Computed values

We ran r2SCAN meta-GGA on K2GdScS4 (P2/m) (remark: the magnetic order is undecided) and found that its largest atomic moment is 6.96 μB, its magnetisation is 0.41 T and its lead of parallel spins over the best other order is -1 meV per magnetic atom.
We ran r²SCAN+U on KCuFe2O4 (P-6m2) and found that its largest atomic moment is 4.01 μB, its magnetisation is 0.00 T and its lead of parallel spins over the best other order is -4 meV per magnetic atom.
When SrIr2O7 (Imma) is calculated with r2SCAN meta-GGA, the largest atomic moment is 0.67 μB, the magnetisation is 0.17 T, the size of the spin polarisation at Fermi level is 3 % and the lead of parallel spins over the best other order is 20 meV per magnetic atom.
When K3VO3 (C2/m) is calculated with r²SCAN+U, the largest atomic moment is 1.27 μB, the magnetisation is 0.00 T and the lead of parallel spins over the best other order is -32 meV per magnetic atom.
We ran r²SCAN+rVV10 on Zr2TiS3Cl3 (P2/c) and found that its largest atomic moment is 0.88 μB, its magnetisation is 0.00 T and its lead of parallel spins over the best other order is -80 meV per magnetic atom.
When Cu3Fe4AuO8 (R-3m) is calculated with r²SCAN+U, the largest atomic moment is 3.99 μB, the magnetisation is 0.00 T and the lead of parallel spins over the best other order is -9 meV per magnetic atom.
When SnIrO4 (Cmmm) is calculated with r2SCAN meta-GGA, the largest atomic moment is 0.42 μB, the magnetisation is 0.00 T and the lead of parallel spins over the best other order is -6 meV per magnetic atom.
We ran r²SCAN+rVV10 on Ba2Y9P8 (P-3m1) (remark: the magnetic order is undecided) and found that its largest atomic moment is 0.18 μB, its magnetisation is 0.01 T, its size of the spin polarisation at Fermi level is 29 % and its lead of parallel spins over the best other order is 0.0 meV per magnetic atom.
When MnCu3 (P4/mmm) is calculated with r2SCAN meta-GGA, the largest atomic moment is 3.79 μB, the magnetisation is 0.00 T, the size of the spin polarisation at Fermi level is 0.00 % and the lead of parallel spins over the best other order is -118 meV per magnetic atom.
When Mg4FeO5 (I4/m) is calculated with r²SCAN+U, the largest atomic moment is 3.42 μB, the magnetisation is 0.00 T and the lead of parallel spins over the best other order is -34 meV per magnetic atom.
When YCo2In (Fm-3m) is calculated with r2SCAN meta-GGA, the largest atomic moment is 1.61 μB, the magnetisation is 0.00 T, the size of the spin polarisation at Fermi level is 0.00 % and the lead of parallel spins over the best other order is -152 meV per magnetic atom.
When Li3W2N4 (P-6m2) is calculated with r2SCAN meta-GGA (remark: the magnetic order is undecided), the largest atomic moment is 0.16 μB, the magnetisation is 0.03 T, the size of the spin polarisation at Fermi level is 28 % and the lead of parallel spins over the best other order is 4 meV per magnetic atom.
When Sc6In2O (Fm-3m) is calculated with r2SCAN meta-GGA, the largest atomic moment is 0.30 μB, the magnetisation is 0.24 T, the size of the spin polarisation at Fermi level is 74 % and the lead of parallel spins over the best other order is 18 meV per magnetic atom.
We ran r2SCAN meta-GGA on Sr6La3Ga2GeV6O27 (P-31m) (remark: the magnetic order is undecided) and found that its largest atomic moment is 0.91 μB, its magnetisation is 0.16 T, its size of the spin polarisation at Fermi level is 100 % and its lead of parallel spins over the best other order is 6 meV per magnetic atom.
We ran r2SCAN meta-GGA on W6Fe6C (Fd-3m) and found that its largest atomic moment is 2.59 μB, its magnetisation is 0.98 T, its size of the spin polarisation at Fermi level is 17 % and its lead of parallel spins over the best other order is 104 meV per magnetic atom.
We ran r2SCAN meta-GGA on FeGa2N3 (Cmc21) and found that its largest atomic moment is 3.41 μB, its magnetisation is 0.00 T and its lead of parallel spins over the best other order is -521 meV per magnetic atom.
When VAl (Fd-3m) is calculated with r2SCAN meta-GGA, the largest atomic moment is 1.45 μB, the magnetisation is 0.00 T, the size of the spin polarisation at Fermi level is 0.00 % and the lead of parallel spins over the best other order is -46 meV per magnetic atom.
In experiments on Sr2IrO4 (I41/acd), the ordered moment is 0.208 μB (tetragonal layered perovskite, single crystal, for Ir, 4 K, single-crystal neutron diffraction) and the saturation moment per atom is 0.0071 μB (polycrystal, 5 K, weak ferromagnet, value at 70 kOe, magnetometry). We ran r2SCAN meta-GGA on distrontium iridium tetroxide (I41/acd) (remark: the magnetic order is undecided) and found that its largest atomic moment is 0.47 μB, its magnetisation is 0.12 T, its size of the spin polarisation at Fermi level is 81 % and its lead of parallel spins over the best other order is 0.0 meV per magnetic atom.
When LaCuO3 (R-3c) is calculated with r2SCAN meta-GGA, the largest atomic moment is 0.71 μB, the magnetisation is 0.00 T and the lead of parallel spins over the best other order is -90 meV per magnetic atom.
We ran r²SCAN+rVV10 on AlVAs2O6 (R3) (remark: the magnetic order is undecided) and found that its largest atomic moment is 1.49 μB, its magnetisation is 0.18 T and its lead of parallel spins over the best other order is -5 meV per magnetic atom.
When Zr2TiO3 (P-62m) is calculated with r²SCAN+U, the largest atomic moment is 0.81 μB, the magnetisation is 0.00 T and the lead of parallel spins over the best other order is -85.8 meV per magnetic atom.
When NaRuO2 (C2/m) is calculated with r2SCAN meta-GGA (remark: the magnetic order is undecided), the largest atomic moment is 0.65 μB, the magnetisation is 0.27 T and the size of the spin polarisation at Fermi level is 100 %.
When La3Sn (Pm-3m) is calculated with r²SCAN+rVV10 (remark: the magnetic order is undecided), the largest atomic moment is 0.13 μB, the magnetisation is 0.06 T, the size of the spin polarisation at Fermi level is 8 % and the lead of parallel spins over the best other order is 1 meV per magnetic atom.
We ran r²SCAN+U on ZnCoO2 (Pmc21) and found that its largest atomic moment is 2.47 μB, its magnetisation is 0.00 T and its lead of parallel spins over the best other order is -29.4 meV per magnetic atom.